| crystal | space group | case | theory | remark | result | experiment |
|---|---|---|---|---|---|---|
| AgGaSSe | R3m | - | r²SCAN+D4 | - | enthalpy of formation -0.08 eV/atom | - |
| AlSe (aluminum monoselenide) | Fm-3m | - | DFT-r2SCAN | - | electronic DOS in a window of about ±0.4 eV centered on the Fermi energy 0.396 states/eV per atom; maximum phonon frequency at Γ (simulation cell) 153.0 cm⁻¹ | - |
| V2CPb | P63/mmc | on the lattice of V2CSn | DFT-PBEsol | without LO-TO splitting | maximum zone-center phonon frequency (no LO-TO splitting) 729 cm⁻¹ | - |
| alpha-V2O5 | Pmmn | -3% biaxial strain in the (100) plane | DFT-r2SCAN | without LO-TO splitting | maximum zone-center phonon frequency (no LO-TO splitting) 1052 cm⁻¹ | unstrained V2O5 (Pmmn): highest zone-centre phonon 992 cm⁻¹ (Raman spectroscopy) |
| ZrPtPdZn | Imm2 | - | PBEsol+SOC | - | electronic DOS in a window of about ±0.2 eV centered on the Fermi energy 0.582 states/eV per atom | - |
| Sr2SnBi2 | Cmc21 | - | DFT-r2SCAN | - | crystal density 6.458 g/cc; average nearest-neighbor distance 3.156 angstrom; length of lattice vector a 4.635 angstrom; b lattice parameter 21.93 angstrom; unit-cell edge length c 7.205 angstrom; mean distance between the tin site and the 4 closest atoms 3.108 angstrom | - |
| CdNbAu2 | P4/mmm | - | r²SCAN+rVV10 | - | enthalpy of formation -0.19 eV/atom | - |
| Mg2LaSi2 | P4/mmm | - | SCAN+rVV10 | - | electronic DOS in a window of about ±0.2 eV centered on the Fermi energy 0.327 states/eV per atom | - |